GGA-PBEsol gives monoclinic ordered Ba₀.₅Sr₀.₅TiO₃ (space group Pm, No. 6) (at 6 GPa) a volume of 11.8 Å³ per atom.

AM05 predicts that orthorhombic Ge1 Sn1 V1 (space group Fdd2, No. 43) has a density of states within about 0.2 eV of the Fermi level of 0.702 states/eV per atom, a spin polarisation near the Fermi level of 31.05 % and a largest spin moment on one atom of 0.584 μB.

GGA-PBE predicts that AlH3 (space group R-3c) (-2.4% biaxial strain in the (0001) plane, other dimensions held) has a mean in-plane stress, positive in tension of -1.484 GPa.

GGA-PBEsol predicts that trigonal kalsilite (KAlSiO₄) (-3% biaxial strain in the (0001) plane) has a hole mass (harmonic mean over directions) of 1.824 m_e, an energy relative to the unstrained cell of 10.79 meV/atom and a mean in-plane stress, positive in tension of -3.939 GPa.

EAM (force field) predicts that orthorhombic Al5 Cu1 (space group Pmmn, No. 59) (at 1.5 GPa) has a volume of 15.9 Å³ per atom.

GGA-PBE gives tetragonal ordered Na₀.₈Li₀.₂F (space group I4/mmm, No. 139) a lowest optical phonon at the zone centre (negative if imaginary) of -177.6 cm⁻¹ and a mean electronic relative permittivity of 1.889.

r²SCAN predicts that rhombohedral Co5 O8 Sb1 (space group R3̄m, No. 166) has a net moment of 0.15 μB per atom.

r2SCAN+rVV10 predicts that In4C2Ge (space group R3m) (at 8 GPa) has a volume of 18.2 Å³ per atom.

r²SCAN gives monoclinic ordered Si₂.₅Ge₀.₅N₄ (space group Pm, No. 6) a lattice constant a of 7.660 Å, a lattice constant b of 2.934 Å, a lattice constant c of 7.685 Å, a density of 3.603 g/cm³, a mean distance to the nearest neighbour of 1.736 Å and a β of the conventional cell of 119.8 °.

PBEsol+D3 predicts that tetragonal ordered Al₀.₅Ga₀.₅P (space group P4̄m2, No. 115) has a volume of 20.3 Å³ per atom.

GGA-PBE gives Cd3AlGaSnO8 (space group Cm) (-2% biaxial strain in the (010) plane) a computed smallest direct gap of 0.832 eV.

PBEsol+U predicts that cubic Ni4 O8 Sn1 Ti1 (space group F4̄3m, No. 216) (remark: not the ground state) has a largest spin moment on one atom of 1.667 μB.

GGA-PBE gives orthorhombic ordered Ge₁.₅Si₁.₅N₄ (space group Imm2, No. 44) (+2% biaxial strain in the (001) plane) a longest distance from Ge to its first shell of neighbours of 2.028 Å and a strain normal to the (001) plane of -1.502 %.

GGA-PBEsol predicts that tetragonal Co1 Mn1 Ni3 Pd3 (space group P4̄m2, No. 115) (+0.5% biaxial strain in the (001) plane) has a volume of 12.4 Å³ per atom.

GGA-PBEsol predicts that orthorhombic ordered In₀.₇₅Al₀.₂₅P (space group Pmm2, No. 25) (on the lattice of In3AlAs4) has a computed smallest direct gap of 0.477 eV. In the lab, In0.75Al0.25P (alloy, P63mc) shows a band gap of 2.05 eV (nanostructure, 300 K, cathodoluminescence).

SevenNet-l3i5 (machine-learned potential) predicts that tetragonal La2CoO4 (space group I4/mmm) has a shear modulus (Hill average) of 38.40 GPa, a Young's modulus (Hill average) of 104.3 GPa, an elastic constant C11 of 182.5 GPa, an elastic constant C12 of 78.18 GPa, an elastic constant C13 of 96.25 GPa and an elastic constant C33 of 201.0 GPa.

HSE predicts that orthorhombic ordered TlGaSe₀.₅Te₁.₅ (space group Fmm2, No. 42) has a computed smallest direct gap of 0.730 eV.

AM05 gives MnAu2 (space group I4/mmm) (at 5 GPa) a density of states within about 0.2 eV of the Fermi level of 0.311 states/eV per atom, a mean Fermi velocity of 8.085 10⁵ m/s, a spin polarisation near the Fermi level of -2.71 % and a largest spin moment on one atom of 3.937 μB. As measured, MnAu2 (CaC2 type, I4/mmm) at ambient pressure has an ordered moment of 3 μB (for Mn).

GGA-PBE predicts that monoclinic Ge1 Si1 W1 (space group Cm, No. 8) (+2.4% uniaxial strain along [100], other dimensions held) has a density of states within about 0.2 eV of the Fermi level of 0.177 states/eV per atom.

LDA predicts that trigonal ordered TiMoSe₀.₅Te₃.₅ (space group P3m1, No. 156) has a volume of 24.3 Å³ per atom.

Tersoff (force field) predicts that SiGe (space group C2/m) (-1.5% biaxial strain in the (100) plane) has a volume of 20.8 Å³ per atom.

LDA predicts that Ga2TeS (space group R-3m) (-0.5% biaxial strain in the (10-10) plane) has a volume of 20.7 Å³ per atom.

PET-OMat-S (machine-learned potential) gives HfTi7Si7Ge (space group Pm) (at 3 GPa) a volume of 15.1 Å³ per atom.

PW91 predicts that orthorhombic Hf1 O6 Pb1 Sr1 Ti1 (space group Pmm2, No. 25) has a hole mass (harmonic mean over directions) of 0.561 m_e.